Calculated properties

When CuAu-ordered Ga₂AsP (#115) is calculated with GFN1-xTB (tight binding), the volume per atom is 23.2 A^3/atom.

We ran DFT (PBEsol) on CuAgIrRh (#156) and found that its volume per atom is 14.0 A^3/atom.

We ran DFT (r2SCAN) on A15 PtV₃ and found that its volume per atom is 13.7 A^3/atom. When it is measured, the volume is 13.89 Å³/atom (diffraction).

When CuIr (#123) is calculated with DFT (r2SCAN), the volume per atom is 13.0 A^3/atom.

When SnCuAg (#160) is calculated with DFT (PBE), the volume per atom is 19.0 A^3/atom.

When breithauptite (NiSb) (#194) (at p = 15 GPa) is calculated with DFT (PBEsol), the volume per atom is 15.3 A^3/atom. When NiSb (P63/mmc) at ambient pressure is measured, the volume is 17.28 Å³/atom (diffraction).

We ran DFT (r2SCAN) on Ni₂YB₂C (#139) and found that its volume per atom is 10.7 A^3/atom.

We ran DFT (PBEsol) on TaC2 (P6/mmm) and found that its volume per atom is 8.9 A^3/atom.

When AlBN2 (R3m) is calculated with PBE+D3, the volume per atom is 8.2 A^3/atom.

When RuCoNiAl3 (P4mm) is calculated with DFT (r2SCAN), the volume per atom is 12.2 A^3/atom.

We ran PET-OMat-S (machine-learned potential) on K4BeSb2 (R-3m) and found that its volume per atom is 41.3 A^3/atom.

When rock salt MgS is calculated with DFT (PBE), the volume per atom is 17.9 A^3/atom. When MgS (Fm-3m) is measured, the volume is 17.61 Å³/atom (diffraction).

When B2 MgAg (Pm-3m) is calculated with DFT (r2SCAN), the volume per atom is 17.9 A^3/atom. Measurements on it find a volume of 18.16 Å³/atom (diffraction).

We ran DFT (PBEsol) on SnPb₂Li (#225) and found that its volume per atom is 26.2 A^3/atom.

We ran DFT (PBEsol) on rock salt TiN (-3.6% strain applied along the [110] axis) and found that its volume per atom is 9.1 A^3/atom. As measured, unstrained TiN (Fm-3m) has a volume of 9.51 Å³/atom (diffraction).

When Ag₄Sc (#87) is calculated with PET-OMAD-S (machine-learned potential), the volume per atom is 17.1 A^3/atom. When it is measured, the volume is 17.58 Å³/atom (diffraction).